Simulation summary

hybrid DFT (HSE06) predicts that the tantalum tungsten oxide TaWO5 in C2/c, monoclinic has a computed energy gap of 1.4 eV.
r²SCAN+U predicts that GeVF5 in C2/c, monoclinic has a ΔEf of -2.7 eV atom⁻¹.
DFT (r2SCAN) predicts that a (11-20)-oriented surface of Zr5HgPb3 intermetallic in P6_3/mcm, hexagonal has an E_vac − EF of 3.9 eV.
DFT (r2SCAN) predicts that KSi3As3 in Pbam has a B0 of 30 GPa.
DFT (r2SCAN) gives the strontium iron nitride Sr8Fe3N8 in C2/m, monoclinic a ΔEf of -0.8 eV atom⁻¹.
DFT (r2SCAN) predicts that a (10-11)-oriented surface of Y2FeRh3 intermetallic in P6_3/mmc, hexagonal has an E_vac − EF of 3.1 eV.
DFT (r2SCAN) gives Pt4SeS3 in P-4m2, tetragonal a total magnetic moment per atom of 0.0 μB/atom.
DFT (r2SCAN) predicts that tetragonal zinc(II) fluoride has a G-modulus of 38 GPa and a modulus of elasticity in tension of 102 GPa. Measurements on it find a shear modulus of 39.4 GPa.
DFT (r2SCAN) predicts that Ni7O8 in Fm-3m has a D_calc of 6.36 g/cm3, a decomposition energy (negative if stable) of -10 meV/atom and an E_coh per atom of 4.84 eV atom⁻¹.
spin-polarised G0W0@HSE06 gives nickel orthogermanate (Ni2GeO4) in Fd-3m, cubic a separation between the conduction band edge and the lowest unoccupied d level in G₀W₀ starting from HSE06 of 0.90 eV.
DFT (r2SCAN) predicts that V2AlC MAX phase in P63/mmc has an ω_log (r2SCAN) of 33.2 meV, a London magnetic penetration depth of the defect-free crystal from r2SCAN of 56 nm, a r2SCAN superconducting coherence length in the clean limit of 1680 nm and a λ⟨ω²⟩ (r2SCAN) of 643 meV².
DD-r²SCANH with spin-orbit coupling predicts that Cu2ZnSiTe2Se2 in P1, triclinic has an energy by which the lowest direct gap exceeds the band gap with the DD-r2SCANH functional of 0.02 eV.
DFT (r2SCAN) gives anti-CdI2-type dititanium monoxide in P-3m1, trigonal a ΔEf of -2.0 eV atom⁻¹.
G0W0 with the Bethe-Salpeter equation (from r²SCAN) predicts that SrB2Se4 in I422, tetragonal (remark: estimated for the indirect exciton, with the direct one at 3.22 eV) has a computed optical band gap (G0W0-BSE) of 2.93 eV.
DFT (r2SCAN) predicts that ScPdSb in P63/mmc has a ΔEf of -0.9 eV atom⁻¹.
DFT (r2SCAN) gives MAX-phase niobium germanium carbide a ΔEf of -0.6 eV atom⁻¹.
DFT (r2SCAN) gives Ti2Co3Pt3 intermetallic in Pmmm, orthorhombic a highest magnetic moment on any atom of 1.65 μB, a net magnetization of 0.29 T, a spin polarization ratio at the Fermi energy (absolute value) of 81 % and an energy of the lowest non-ferromagnetic order relative to the ferromagnetic state of 54 meV per magnetic atom.
a learned potential, at 300 K with vibrations, on a structure that the potential relaxed and DFT didn't gives ilmenite-type MgGeO3 in R-3 a volume at 300 K from a machine-learned potential including vibrational effects of 9.66 Å³ per atom. In the lab, MgGeO3 (R-3) shows a volume of 9.67 Å³/atom (diffraction).
DFT (r2SCAN) gives Fe2Pt intermetallic in Fd-3m, cubic a G-modulus of 91 GPa and a modulus of elasticity in tension of 237 GPa.
r²SCAN+rVV10 predicts that thallium gallium selenide (TlGaSe2) in I4/mcm, tetragonal has a mean atomic volume of 26 Å³ per atom. As measured, TlGaSe2 (I4/mcm) has a volume of 26.01 Å³/atom (diffraction).
r²SCAN+rVV10 predicts that the titanium vanadium phosphide TiVP in Pnma, orthorhombic has a mean atomic volume of 13 Å³ per atom.
DFT (r2SCAN) predicts that the iron gallium boride Fe10GaB3 in Fm-3m, cubic has a G-modulus of 74 GPa and a modulus of elasticity in tension of 197 GPa.
r²SCAN+rVV10 gives a (021)-oriented surface of silicon chloride trifluoride (SiClF3) in Cmc2_1, orthorhombic a surface energy γ of 0.1 J m-2.
r²SCAN+rVV10 gives a (30-1)-oriented surface of SiTeS in C2/m, monoclinic (remark: perhaps lowered by a distortion) a surface energy γ of 0.1 J m-2.